First-principles data

With AM05, we obtain for antiperovskite SnY3C a DOS near EF (about ±0.4 eV) of 0.432 states/eV per atom. Calculations on a neutral vacant nitrogen site (next to 6 Hf) in TiHf6N7 (R-3) (28-atom supercell) with LDA yield a DOS near EF (about ±0.4 eV) of 0.350 states/eV per atom. With r2SCAN-L, we obtain for Mg6Sb2N (Fm-3m) a DOS near EF (about ±0.4 eV) of 0.436 states/eV per atom. With r²SCAN, we obtain for Li substituting for Co in PtCoO2 (R-3m) (1 in 7) a DOS near EF (about ±0.4 eV) of 0.466 states/eV per atom. Calculations on a silicon atom occupying a nitrogen lattice site in Al2NAs (P3m1) (1 out of 9) with GGA-PBEsol yield a DOS near EF (about ±0.4 eV) of 0.131 states/eV per atom. Calculations on an arsenic atom occupying a phosphorus lattice site (site 3 of 3) in Al2Ga6N5P3 (Cm) (1 out of 6) with HSE yield a DOS near EF (about ±0.4 eV) of 0.021 states/eV per atom. Calculations on Al substituting for Zn in Ca3ZnO (R-3m) (1 in 7) with HSE yield a DOS near EF (about ±0.4 eV) of 0.398 states/eV per atom. With r²SCAN, we obtain for substitutional germanium in body-centered cubic vanadium metal (1 out of 32) a DOS near EF (about ±0.4 eV) of 1.466 states/eV per atom. Calculations on a manganese atom occupying a cobalt lattice site (next to 4 B, 2 Co and 9 Ni) in Ni3Co4FeB4 (Amm2) (1 out of 12) with GGA-PBEsol (remark: doubtful) yield a DOS near EF (about ±0.4 eV) of 0.910 states/eV per atom, a spin polarization around the Fermi energy of -23.47 %, a total magnetic moment per cell of 14.96 μB and a largest local magnetic moment (spin contribution) of 2.224 μB. Calculations on Zn substituting for Si (3-fold site) in Yb3Si5 (P31m) (1 in 15) with GGA-PBEsol yield a DOS near EF (about ±0.4 eV) of 3.216 states/eV per atom. With LDA, we obtain for Fe2Sr3O4Cl2 (I4/mmm) a DOS near EF (about ±0.4 eV) of 0.408 states/eV per atom, a spin polarization around the Fermi energy of -72.54 % and a largest local magnetic moment (spin contribution) of 3.038 μB. Measurements on it find an ordered moment of 2.82 μB (for Fe). With r²SCAN, we obtain for a zinc atom occupying a palladium lattice site in InPd (Pm-3m) (1 out of 16) a DOS near EF (about ±0.4 eV) of 0.313 states/eV per atom. With HSE, we obtain for Mo3TiS7Te (P3m1) a DOS near EF (about ±0.4 eV) of 0.128 states/eV per atom, a spin polarization around the Fermi energy of 47.28 % and a largest local magnetic moment (spin contribution) of 0.525 μB. With r²SCAN, we obtain for LaCo2GeN (Cmcm) a DOS near EF (about ±0.4 eV) of 0.639 states/eV per atom, a spin polarization around the Fermi energy of -28.11 %, a Hill-averaged shear modulus GH of 69.70 GPa, a Young's modulus (Voigt–Reuss–Hill average) of 178.9 GPa, a largest local magnetic moment (spin contribution) of 1.216 μB and a Poisson's ratio (Hill) of 0.284. Calculations on Bi4Sn2In5 (P2/m) with r²SCAN yield a DOS near EF (about ±0.4 eV) of 0.467 states/eV per atom. With r²SCAN, we obtain for Sn4AuNi2 (R-3m) a DOS near EF (about ±0.4 eV) of 0.356 states/eV per atom. Calculations on W substituting for Mo in V2MoAl (P42/mmc) (12.5% W) with GGA-PBEsol yield a DOS near EF (about ±0.4 eV) of 1.172 states/eV per atom. With HSE06+D3(BJ), we obtain for neutral sulfur on the molybdenum site (site 1 of 2) in NbMo2VS8 (Cm) (24-atom supercell) a DOS near EF (about ±0.4 eV) of 0.271 states/eV per atom. Calculations on a neutral vacant antimony site in La4SbN2 (P21/m) (28-atom supercell) with r²SCAN yield a DOS near EF (about ±0.4 eV) of 0.680 states/eV per atom. With GGA-PBEsol, we obtain for AlNi5 (Cmmm) a DOS near EF (about ±0.4 eV) of 1.223 states/eV per atom, a spin polarization around the Fermi energy of -24.45 % and a largest local magnetic moment (spin contribution) of 0.267 μB. Calculations on W2MoAl3N6 (P3m1) with r2SCAN+rVV10 (remark: doubtful: the cell's symmetry or starting geometry may have kept it from a lower structure) yield a DOS near EF (about ±0.4 eV) of 0.279 states/eV per atom, a spin polarization around the Fermi energy of -26.61 % and a largest local magnetic moment (spin contribution) of 0.325 μB. With HSE, we obtain for La8SiSb5Bi2 (Ibam) (closely spaced dopants) a DOS near EF (about ±0.4 eV) of 0.367 states/eV per atom. With HSE, we obtain for a silicon atom occupying a gallium lattice site in Ga2Ag3Sc2 (C2/m) (1 out of 8) a DOS near EF (about ±0.4 eV) of 0.430 states/eV per atom. Calculations on IrRhPt4Al8 (P2/m) with optB88-vdW yield a DOS near EF (about ±0.4 eV) of 0.166 states/eV per atom.